r²SCAN run on HfCoAs₂ (P3̄m1) finished: ΔHf = -0.6 eV atom⁻¹
r²SCAN run on Sc7Cl10 (C2/m) finished: volume = 25 Å3/atom; vs lab value: volume = 23.71 Å³/atom (diffraction)
r²SCAN+rVV10 run on Na₂SBr₆ (R3̄) finished: density = 3.74 g/cm^3, decomposition energy (negative if stable) = 72 meV per atom, cohesive energy of the solid = 2.33 eV atom⁻¹
HSE run on NaMgN (P2₁3) finished: calculated bandgap = 1.3 eV
HSE run on Sr2VMoO6 (Fm-3m) finished: ΔHf = -2.7 eV atom⁻¹
r²SCAN run on VMnSb₂ (P3̄m1) finished: calculated bandgap = 0.0 eV
r²SCAN run on Fe₂Ni₂PdPt₃ (Pmmm) finished: magnetic moment = 1.3 μ_B/atom
r²SCAN+rVV10 run on Tl₂Cd₃PoTe₃ (P3̄m1) finished: magnetic moment = 0.0 μ_B/atom